Simulation summary

In experiments on LiCl (rock-salt, Fm-3m), the density is 2.068 g/cm³ (298 K). LiCl in F-43m was studied in r2SCAN+D3(BJ), where its density ρ equals 1.785 g/cc and its cell length a equals 5.403 angstrom.
Experiment gives Al (Fm-3m) a density of 2.7 g/cm³ (cast) and a = 4.04 Å. fcc Al was studied in GGA-PBEsol, where its density ρ equals 2.768 g/cc and its cell length a equals 4.015 angstrom.
Experiment gives MnPtSb (C1b, F-43m) a density of 10.38 g/cm³ (slowly cooled from 850 C, ordered). Within GGA-PBEsol, MnPtSb in P-43m, cubic is found to have a density ρ of 10.37 g/cc, a mean nearest-neighbor separation of 2.645 angstrom and a cell length a of 6.198 angstrom.
InYAlN₃ in Cm, monoclinic was studied in GGA-PBE, where its density ρ equals 5.148 g/cc, its mean nearest-neighbor separation equals 2.037 angstrom, its cell length a equals 12.59 angstrom, its lattice parameter b equals 3.491 angstrom, its unit-cell edge length c equals 8.142 angstrom and its lattice parameter β (conventional cell) equals 100.5 deg.
B₈N₇As in Fmm2, orthorhombic was studied in rev-vdW-DF2, where its density ρ equals 2.696 g/cc, its mean nearest-neighbor separation equals 1.497 angstrom, its cell length a equals 5.266 angstrom, its lattice parameter b equals 13.30 angstrom, its unit-cell edge length c equals 9.122 angstrom and its average of the 3 shortest interatomic distances from the As site equals 1.744 angstrom.
Within GGA-PBEsol, FeNi₂O₄ in Fd-3m, cubic ((001) in-plane biaxial strain of -2.25%) (remark: doubtful) is found to have a density ρ of 6.256 g/cc, a mean nearest-neighbor separation of 1.825 angstrom, a shortest Ni–X distance (X in the first shell) of 1.943 angstrom, a largest Ni–ligand distance in the first coordination shell of 1.996 angstrom and a lattice strain Δd/d0 of the (001) planes of 3.396 %.
Within GGA-PBEsol, monoclinic Ba₂BiTaO₆ is found to have a density ρ of 8.139 g/cc, a mean nearest-neighbor separation of 2.160 angstrom, a cell length a of 10.39 angstrom, a lattice parameter b of 6.008 angstrom, a unit-cell edge length c of 6.086 angstrom and a lattice parameter β (conventional cell) of 125.2 deg.
Experimentally, Ni (Fm-3m) has a density of 8.9 g/cm³ (fibre) and a = 3.523 Å. Within GGA-PBEsol, Ni in Fm-3m, cubic is found to have a density ρ of 9.366 g/cc, a mean nearest-neighbor separation of 2.451 angstrom, a cell length a of 3.466 angstrom and an average of the 12 shortest interatomic distances from the Ni site of 2.451 angstrom.
Within GGA-PBEsol, ZrNbN2 in P4/mmm is found to have a density ρ of 7.913 g/cc, a mean nearest-neighbor separation of 2.232 angstrom, a cell length a of 3.158 angstrom, a unit-cell edge length c of 4.465 angstrom and an average of the 6 shortest interatomic distances from the Nb site of 2.233 angstrom.
Experiment gives CrGa4 (Im-3m) a = 5.64 Å (PtHg4 type). CrGa₄ in Im-3m, cubic was studied in GGA-PBE, where its density ρ equals 6.036 g/cc, its mean nearest-neighbor separation equals 2.454 angstrom, its cell length a equals 5.668 angstrom and its average of the 8 shortest interatomic distances from the Cr site equals 2.454 angstrom.
NaB in P6₃/mmc, hexagonal was studied in r²SCAN, where its density ρ equals 1.874 g/cc, its mean nearest-neighbor separation equals 2.141 angstrom, its cell length a equals 4.669 angstrom, its unit-cell edge length c equals 3.173 angstrom and its average of the 3 shortest interatomic distances from the Na site equals 2.695 angstrom.
Measurements on WRh3 (P63/mmc) find a = 5.453, c = 4.35 Å (ε', D019 Ni3Sn-type). Within GGA-PBE, WRh₃ in P6₃/mmc, hexagonal is found to have a density ρ of 14.25 g/cc, a mean nearest-neighbor separation of 2.703 angstrom, a cell length a of 5.505 angstrom, a unit-cell edge length c of 4.375 angstrom and an average of the 12 shortest interatomic distances from the W site of 2.728 angstrom.
When SrAlSiH (P3m1) is measured, a = 4.214, c = 4.952 Å (powder). SrAlSiH in P3m1, trigonal was studied in r²SCAN, where its density ρ equals 3.118 g/cc, its mean nearest-neighbor separation equals 2.111 angstrom, its cell length a equals 4.215 angstrom, its unit-cell edge length c equals 4.973 angstrom and its average of the 3 shortest interatomic distances from the Si site equals 2.478 angstrom.
TaMoS₃Te in P3m1, trigonal was studied in r2SCAN+rVV10, where its density ρ equals 6.768 g/cc, its mean nearest-neighbor separation equals 2.494 angstrom, its cell length a equals 3.342 angstrom, its unit-cell edge length c equals 12.70 angstrom and its average of the 6 shortest interatomic distances from the Mo site equals 2.565 angstrom.
When BaFCl (P4/nmm) is measured, the density is 4.51 g/cm³ (tetragonal, 291 K) and a = 4.394 Å (PbFCl type). PbFCl-type BaFCl was studied in GGA-PBE, where its density ρ equals 4.426 g/cc, its mean nearest-neighbor separation equals 2.864 angstrom, its cell length a equals 4.431 angstrom, its unit-cell edge length c equals 7.328 angstrom and its average of the 4 shortest interatomic distances from the Ba site equals 2.674 angstrom.
As measured, MgO (Fm-3m) has a density of 3.579 g/cm³ (rock salt, 293 K, bulk density) and a = 4.212 Å (single crystal). rock-salt MgO was studied in GGA-PBE, where its density ρ equals 3.476 g/cc, its mean nearest-neighbor separation equals 2.127 angstrom, its cell length a equals 4.254 angstrom and its average of the 6 shortest interatomic distances from the Mg site equals 2.127 angstrom.